{"compound": "wurtzite indium antimonide", "system": "shear strain of +1.5% between the [0001] and [11-20] directions", "method": "r2SCAN", "remark": "without LO-TO splitting", "ω_max(Γ) [1/cm]": 176, "observed": "unstrained InSb (F-43m): highest zone-centre phonon = 184.8 cm⁻¹"}
{"compound": "cadmium oxide", "space_group": "No. 225", "method": "PBE", "bulk modulus [GPa]": 126, "observed": "bulk modulus = 147 GPa (powder, high-pressure X-ray diffraction)"}
{"compound": "BaCaO6Ti2", "space_group": "No. 25", "system": "+4.5% [010] uniaxial strain, lateral dimensions fixed", "method": "LDA", "computed Eg^dir [eV]": 2.201}
{"compound": "Nb2O9Pb4", "space_group": "No. 164", "system": "under 2 GPa", "method": "PBE0@PBE", "computed Eg^dir [eV]": 4.332}
{"compound": "Bi2CrMn", "space_group": "No. 164", "method": "PET-OMat-S (machine-learned potential)", "remark": "without LO-TO splitting", "ω_max(Γ) [1/cm]": 211}
{"compound": "Hg2Te3Zn", "space_group": "No. 5", "system": "biaxial ε∥ = -1%, (001) plane", "method": "PBE", "a [Å]": 7.443, "c [Å]": 10.43, "D_calc [g/cm3]": 7.487, "average nearest-neighbor distance ⟨dNN⟩ [Å]": 2.708, "shortest Zn–X distance (X in the first shell) [Å]": 2.678, "largest Zn–ligand distance in the first coordination shell [Å]": 2.755}
{"compound": "SbBN2", "space_group": "Amm2", "method": "LDA", "DOS within ~0.4 eV of EF [states/eV per atom]": 0.398}
{"compound": "EuKNa3Sn6", "space_group": "No. 194", "method": "PBE+U", "a [Å]": 10.56, "c [Å]": 7.195}
{"compound": "SSeSn", "system": "atomically thin sheet", "method": "PBE", "remark": "doubtful", "conduction band minimum below the vacuum level [eV]": 5.39}
{"compound": "zinc sulfide", "space_group": "No. 156", "system": "uniaxially strained by +1.6% along [1-100]", "method": "r2SCAN", "avg. transverse strain εT [%]": -0.474}
{"compound": "Hf2Ti3B2C3", "space_group": "Cm", "system": "-1% biaxial strain in the (010) plane", "method": "PBE", "DOS within ~0.2 eV of EF [states/eV per atom]": 0.302, "energy relative to the unstrained structure [meV/atom]": 4.243, "mean in-plane stress σ∥ (positive = tensile) [GPa]": -5.356}
{"compound": "CuKMoN2", "space_group": "No. 115", "method": "WC", "DOS within ~0.2 eV of EF [states/eV per atom]": 0.565}
{"compound": "Cl6Li2NaRb", "space_group": "No. 25", "system": "under 1.5 GPa", "method": "PBEsol", "largest Rb–ligand distance in the first coordination shell [Å]": 3.469, "relative volume change [%]": -6.053}
{"compound": "parkerite-type Bi2Pd3Se2", "system": "ε_biax = +3% in the (010) plane, all other strains zero", "method": "PBEsol", "DOS within ~0.4 eV of EF [states/eV per atom]": 0.329, "energy relative to the unstrained structure [meV/atom]": 14.94, "mean in-plane stress σ∥ (positive = tensile) [GPa]": 3.491}
{"compound": "CdO2Sn", "space_group": "No. 99", "system": "under 0.5 GPa", "method": "r2SCAN+D3(BJ)", "V/N [Å³ per atom]": 16.5}
{"compound": "KThCuS3", "space_group": "Cmcm", "method": "r2SCAN+D4+SOC", "remark": "doubtful: it includes the strain energy of another functional's geometry", "E_form [eV per atom]": -1.74}
{"compound": "Ba3O9Ru2Ta", "space_group": "No. 123", "method": "SevenNet-l3i5 (machine-learned potential)", "remark": "not the ground state; without LO-TO splitting", "ω_max(Γ) [1/cm]": 638}
{"compound": "AlNO4", "space_group": "No. 152", "method": "LAK", "electron band mass [mₑ]": 0.54}
{"compound": "NbPtS4", "space_group": "No. 10", "method": "PBE+D3(BJ)", "E_form [eV per atom]": -0.65}
{"compound": "ordered Ge0.75Si0.25O2", "space_group": "No. 10", "system": "uniaxially strained by -1.6% along [001]", "method": "PBE", "a [Å]": 4.448, "b-axis length [Å]": 2.862, "c [Å]": 8.718, "D_calc [g/cm3]": 5.596, "average nearest-neighbor distance ⟨dNN⟩ [Å]": 1.853, "shortest Ge–X distance (X in the first shell) [Å]": 1.876}
{"compound": "tolbachite (copper(II) chloride)", "system": "shear strain of +4.5% between the [100] and [010] directions", "method": "PBEsol", "largest atomic spin magnetic moment [μ_B]": 0.492, "observed": "unstrained CuCl2 (monoclinic layered, C2/m): ordered moment = 0.5 μB (for Cu, 2 K, neutron powder diffraction)"}
{"compound": "CrFeO3", "space_group": "No. 155", "system": "biaxial ε∥ = +0.75%, (11-20) plane", "method": "PBE", "V/N [Å³ per atom]": 10.0}
{"compound": "Co3NiSi8", "space_group": "Pmmm", "method": "WC", "DOS within ~0.4 eV of EF [states/eV per atom]": 0.265}
{"compound": "Co2NiSi6", "space_group": "No. 71", "system": "under 8 GPa", "method": "CHGNet 0.3.0 (machine-learned potential)", "V/N [Å³ per atom]": 12.4}